Calculated properties

KBa7Bi2SbTe3 (P1)
functional: r2SCAN+rVV10
ρ_calc: 5.55 g/cm3
energy above the convex hull of competing phases: 18 meV per atom
crystal binding energy relative to isolated atoms: 3.83 eV atom⁻¹

(101)-oriented Li2PbTeO6 surface (Pnn2)
functional: r2SCAN+rVV10
specific surface energy: 0.96 J/m²

Li4Sr2CaGe2N6 (Cm), site: Sr
functional: an estimate of Ce³⁺'s light (PBEsol ΔSCF and a learned potential's force constants)
estimated Stokes shift of the Ce³⁺ emission: 0.22 eV
estimated bandwidth of each component of the Ce³⁺ emission doublet at 300 K: 196 meV

(112)-oriented Pt4Au3In surface (P4/mmm)
functional: r²SCAN
specific surface energy: 1.21 J/m²

TaNi3 (Pmmn)
functional: r²SCAN
average energy of a set of vacancies: 1.78 eV

CaY7Si3O16(AsO4) (P1), neutral V_O center
functional: r²SCAN
total magnetic moment difference (cell with one vacancy minus perfect cell): 0.00 μ_B

LuAcS3 (Pnma)
functional: r2SCAN+rVV10
K0: 76 GPa

(001)-oriented CrMn5RhIr5Pd surface (P4/mmm)
functional: r²SCAN
O adsorption energy (r2SCAN): -1.23 eV
N adsorption energy (r2SCAN): -1.35 eV
r²SCAN adsorption energy difference ΔE_N* − ΔE_O*: -0.13 eV